DFT results

1. ZnB2SiO6 [R-3]: CHGNet 0.3.0 (machine-learned potential) atomic volume 9 Å³/atom
2. PtCs2F6 [Fm-3m]: GGA-PBEsol atomic volume 20 Å³/atom
3. C2H6Cl5TaTe [Cmc21], at 1 GPa: r2SCAN+D3(BJ) atomic volume 16 Å³/atom [measured: C2H6Cl5TaTe (Cmc21) at ambient pressure: volume = 17.25 Å³/atom (100 K, diffraction)]
4. B20 CoSi, (110) biaxial strain, ε = +1.5%: MACE-MPA-0 (machine-learned potential) atomic volume 11 Å³/atom
5. Hg4STe3 [P-43m]: PBEsol+D3(BJ) atomic volume 31 Å³/atom
6. MoTaHf4Zr2Ge4 [I4mm]: HSE atomic volume 19 Å³/atom
7. NbB [Pnma]: HSE atomic volume 11 Å³/atom [measured: NbB (Cmcm): volume = 11.39 Å³/atom (diffraction)]
8. CuSr [Pm-3m]: MS-B86bl atomic volume 27 Å³/atom